At the r2SCAN level, MgZnZrO4 (Imma) shows a formation energy of -2.84 eV/atom.
At the r2SCAN level, Zr3RhPt2Zn2Al (Amm2) shows a formation energy of -0.91 eV/atom.
According to r2SCAN, Zr2Ru5GeB2 (P4/mbm) has a formation energy of -0.70 eV/atom.
At the r2SCAN level, Ca2Cu2Zn3 (C2/m) shows a formation energy of -0.23 eV/atom.
At the r2SCAN level, LaAuZn (Pnma) shows a formation energy of -0.72 eV/atom.
At the r2SCAN+rVV10 level, LaYTe6 (Amm2) shows a formation energy of -1.16 eV/atom.
At the r2SCAN level, BaMg3Ag (P21/m) shows a formation energy of -0.11 eV/atom.
According to r2SCAN, Li2Cu4S3 (C2/m) has a formation energy of -0.62 eV/atom.
At the r2SCAN level, Y5Ge4 (Cmce) shows a formation energy of -0.99 eV/atom.
At the r2SCAN level, Rh2Ga (P63/mmc) shows a formation energy of -0.42 eV/atom.
According to r2SCAN, Y6Zn2Ga (Immm) has a formation energy of -0.31 eV/atom.
According to r2SCAN, Sr6Ir2In (Immm) has a formation energy of -0.26 eV/atom.
At the r2SCAN level, Na2S5 (Pba2) shows a formation energy of -0.61 eV/atom. In the lab, Na2S5 (Pnma) shows a formation enthalpy of -410 kJ/mol, or -0.61 eV/atom (powder, 298.15 K, experimental value quoted from the National Bureau of Standards tables).
According to r2SCAN+U+rVV10, HgMnCl4 (R-3m) has a formation energy of -1.18 eV/atom.
According to r2SCAN, CeSbO4Cl (C2/m) has a formation energy of -2.22 eV/atom.
At the r2SCAN level, CaLaNiRh (Amm2) shows a formation energy of -0.40 eV/atom.